First-principles data

huanzalaite (MgWO₄)
functional: GW (G₀W₀@r²SCAN)
calculated Eg (direct): 5.444 eV
experimental value: optical gap 4.17 eV (at an unstated temperature, by ultraviolet–visible spectroscopy, on a sample made by solid-state reaction)

C₂H₉N₄O₄As [Cc, monoclinic], at 1 gigapascals
functional: r²SCAN+D3(BJ)-ATM
calculated Eg (direct): 5.369 eV

BiSeBr [P6₃mc, hexagonal]
functional: DD-r²SCANH
calculated Eg (direct): 2.224 eV
experimental value: BiSeBr (Pnma): smallest direct gap 1.54 eV (film, room-temperature photoluminescence peak)

C7H6N2 [P21], at 0.5 GPa
functional: rVV10
calculated Eg (direct): 3.314 eV

K₅AuAs₂ [R3̄m, rhombohedral]
functional: DFT-PBEsol
calculated Eg (direct): 0.981 eV

ordered Rb₀.₅Li₁.₅S [C2/m, monoclinic], under biaxial strain of +2.25% in the (100) plane, other dimensions fixed
functional: DFT-HSE06
calculated Eg (direct): 4.030 eV
energy difference ΔE with respect to the unstrained lattice: 3.367 meV per atom
mean biaxial stress (tension positive): 1.255 GPa

CaSbO₃ [R3̄, rhombohedral]
functional: DFT-PBEsol
calculated Eg (direct): 1.947 eV

C₇H₉NO₂S [P1, triclinic], under biaxial strain of +1.5% in the (100) plane, other dimensions fixed
functional: revM11
calculated Eg (direct): 10.59 eV